Calculated properties

Task: estimate the revPBE+D3 result for Na2Zn3(SeO3)4 in C2/c.
Answer: calculated minimum direct band gap 3.74 eV

Task: estimate the HSEsol result for NiNb2O6 in Pbcn.
Answer: calculated minimum direct band gap 4.35 eV
As measured, it has a band gap of 2.2 eV (columbite-type orthorhombic).

Task: estimate the PBE0 result for Pb4V2O4(Se2O5)(SeO3)4 in Fdd2.
Answer: calculated minimum direct band gap 4.55 eV

Q: What does evGW0 give for inverse spinel magnesium thioindate in Imma (on the r2SCAN structure)?
A: The calculated minimum direct band gap is 2.42 eV.

Task: estimate the PBE0 result for Tl4Ta2S11 in P-1.
Answer: calculated minimum direct band gap 3.11 eV

Task: estimate the G0W0 from HSE06 result for Na2In2GeSe6 in Cc (on the r2SCAN+rVV10 structure).
Answer: calculated minimum direct band gap 3.20 eV
Measurements on Na2In2GeSe6 (Cc) find a band gap of 2.47 eV (powder, UV-vis-NIR diffuse reflectance).

Q: What does DFT-PBEsol give for K3B6O10Cl (KBOC) in R3m?
A: The calculated minimum direct band gap is 5.37 eV.

Q: What does PBE0 give for CuFeSe2 (copper iron diselenide) in P-42m?
A: The calculated minimum direct band gap is 2.27 eV.

Q: What does DFT-HSE06 give for hexagonal cadmium monosulfide (on the r2SCAN+rVV10 structure)?
A: The calculated minimum direct band gap is 2.23 eV.
In experiments on it, the band gap is 2.42 eV (hexagonal).

Task: estimate the r2SCAN with spin-orbit coupling result for NaCl-type potassium bromide (on the r2SCAN+rVV10 structure).
Answer: calculated minimum direct band gap 5.00 eV
Experiment gives it a band gap of 7.5 eV (NaCl structure, approximate value).

Task: estimate the evGW0 result for Tl4CdI6 in P4/mnc (on the r2SCAN+rVV10 structure).
Answer: calculated minimum direct band gap 3.43 eV
When it is measured, the band gap is 2.8 eV (direct).

Q: What does PBEsol-1/2 give for α-dibismuth trimolybdenum dodecaoxide (on the r2SCAN structure)?
A: The calculated minimum direct band gap is 3.85 eV.
In the lab, it shows a band gap of 2.88 eV.

Q: What does HSE06+D3 give for K3NaSn3Se8 in P4/nbm?
A: The calculated minimum direct band gap is 2.44 eV.

Q: What does QSGW with the vertex give for defect chalcopyrite zinc selenogallate in I-4 (on the r2SCAN structure)?
A: The calculated minimum direct band gap is 3.07 eV.
In experiments on it, the band gap is 2.2 eV (defect chalcopyrite, 298 K, approximate).

Q: What does B3LYP give for Na2In2SiS6 in Cc (on the r2SCAN structure)?
A: The calculated minimum direct band gap is 3.73 eV.
As measured, Na2In2SiS6 (Cc) has a band gap of 3.27 eV (monoclinic).

Task: estimate the vdW-DF2 result for SrCu2O2 in I4_1/amd.
Answer: calculated minimum direct band gap 1.78 eV
In experiments on SrCu2O2 (I41/amd), the band gap is 3.34 eV (polycrystal, spectroscopic ellipsometry).

Q: What does DFT-HSE06 give for cotunnite-type thorium disulphide?
A: The calculated minimum direct band gap is 1.77 eV.

Task: estimate the r2SCAN0 result for Cs2HgSn3Se8 in P2_12_12_1.
Answer: calculated minimum direct band gap 3.02 eV
Experimentally, it has a band gap of 1.96 eV (orthorhombic).

Q: What does revPBE give for cubic stannous telluride?
A: The calculated minimum direct band gap is 0.14 eV.
Experimentally, SnTe (Fm-3m) has a band gap of 0.18 eV (rock salt).

Q: What does B3LYP give for vacancy-ordered double perovskite cesium hexabromostannate(IV) (on the r2SCAN+rVV10 structure)?
A: The calculated minimum direct band gap is 2.61 eV.

Q: What does PBE+U give for FeBr2 in P-3m1?
A: The calculated minimum direct band gap is 2.62 eV.

Q: What does HSE06+D3 give for xenotime holmium(III) phosphate (remark: 4f levels left out)?
A: The calculated minimum direct band gap is 8.23 eV.

Task: estimate the DFT-PBE result for LiZnN in F-43m.
Answer: calculated minimum direct band gap 0.54 eV
As measured, it has a band gap of 1.91 eV (at an unstated temperature).

Q: What does QSGW give for rhombohedral tetraboron carbide (on the r2SCAN structure)?
A: The calculated minimum direct band gap is 2.93 eV.
Experimentally, B4C (R-3m) has a band gap of 2.09 eV (optical measurements).

Task: estimate the DFT-HSE06 result for LuCd4O(BO3)3 in Cm.
Answer: calculated minimum direct band gap 3.84 eV

Q: What does rev-vdW-DF2 give for RbSc(SeO3)2 in P6_3mc?
A: The calculated minimum direct band gap is 4.14 eV.
As measured, it has an optical gap of 4.9 eV (298 K, UV-vis diffuse reflectance).

Task: estimate the PBE0 result for KAg11V4O16 in Pbca (on the r2SCAN structure).
Answer: calculated minimum direct band gap 2.81 eV

Q: What does r2SCANh give for gamma-CsPbI3 in Pnma?
A: The calculated minimum direct band gap is 2.53 eV.

Q: What does PBE+D3 give for LiBH4 (lithium tetrahydridoborate) in Pnma?
A: The calculated minimum direct band gap is 6.82 eV.

Task: estimate the r2SCAN+D3 result for CaZnOS (calcium zinc oxysulfide) in P6_3mc.
Answer: calculated minimum direct band gap 3.47 eV
In experiments on it, the band gap is 3.7 eV (experimental value quoted from Sambrook et al. 2007).

Q: What does DFT-PBE give for CuSCN (cuprous thiocyanate) in Pbca?
A: The calculated minimum direct band gap is 2.32 eV.
Measurements on CuSCN (rhombohedral beta-CuSCN, R3m) find a smallest direct gap of 3.84 eV (film, UV-vis absorption).

Task: estimate the PBE0 result for α-trilithium nitride (on the r2SCAN structure).
Answer: calculated minimum direct band gap 2.88 eV